Sr2TaNO3 (Cmcm), (010) in-plane biaxial strain of -1.2%
functional: PBEsol
E_strained − E_unstrained: 3.488 meV atom⁻¹
mean in-plane normal stress in the tension-positive convention: -3.242 GPa

Mg4STeSe2 (Amm2)
functional: SevenNet-l3i5 (machine-learned potential)
volume: 27.7 Å^3/atom

Ti2SiC (R3m)
functional: r2SCAN
volume: 12.9 Å^3/atom

ZrNbCO (P4/mmm)
functional: MACE-MPA-0 (machine-learned potential)
volume: 11.7 Å^3/atom

wurtzite CdTe (P63mc)
functional: AM05
volume: 34.7 Å^3/atom
measured: CdTe (F-43m): volume = 34.01 Å³/atom (diffraction)

Sc2Se3 (scandium sesquiselenide) (Pnma), (001) in-plane biaxial strain of +4.5%
functional: r2SCAN
lowest ω_opt(Γ) (< 0 if imaginary): 41.73 cm^-1

InGa2Al3Se3S3 (P31m)
functional: PET-MAD-S 1.6+D3(BJ) (machine-learned potential)
volume: 23.6 Å^3/atom

BaZnOTe (P3m1)
functional: HISS+SOC
elastic stiffness coefficient c33: 60.82 GPa
elastic stiffness coefficient c44: 20.37 GPa
Poisson's ratio from the Hill-averaged bulk and shear moduli: 0.307
polycrystalline longitudinal sound velocity: 3.708 km/s
polycrystalline shear wave velocity: 1.956 km/s
elastic-constant Debye temperature T_D: 220.9 K

Ca3Nb2O8 (C2/m)
functional: r2SCAN
m_h* (harmonic average over directions): 1.746 m₀

WAg2Cu (I4/mmm)
functional: LDA
near-Fermi-level density of states (DOS, window half-width ≈ 0.2 eV): 0.785 states/eV per atom
average electron speed at the Fermi level: 2.856 10⁵ m/s

LaPdSn2Si (I4mm)
functional: HSE06
bulk modulus K: 87 GPa

Rb2MoCl4Br2 (I4/mmm)
functional: HISS
volume: 31.0 Å^3/atom

ScGaTe3 (Cmc21)
functional: rVV10
calculated band gap: 0.18 eV

Cd2PbZnSe4 (I-42m)
functional: WC
ω_max(Γ) of the simulation cell: 207.2 cm^-1

Ba3Se2Te (P-3m1)
functional: LDA
elastic stiffness coefficient c13: 31.19 GPa
elastic stiffness coefficient c33: 59.56 GPa
elastic stiffness coefficient c44: 33.65 GPa
Poisson's ratio from the Hill-averaged bulk and shear moduli: 0.265
polycrystalline longitudinal sound velocity: 3.650 km/s
polycrystalline shear wave velocity: 2.064 km/s

Hf6PtAl2 (P-62m), (11-20) in-plane biaxial strain of -1%
functional: r2SCAN
unit cell dimension a: 7.874 Å
unit cell dimension c: 3.305 Å
theoretical density: 12.24 g/cm3
⟨d_NN⟩: 2.817 Å
min. Hf–1NN distance: 2.686 Å
longest Hf bond length in the first coordination shell: 3.305 Å
measured: unstrained Hf6PtAl2 (P-62m): a = 7.905, c = 3.344 Å (polycrystal, X-ray powder diffraction)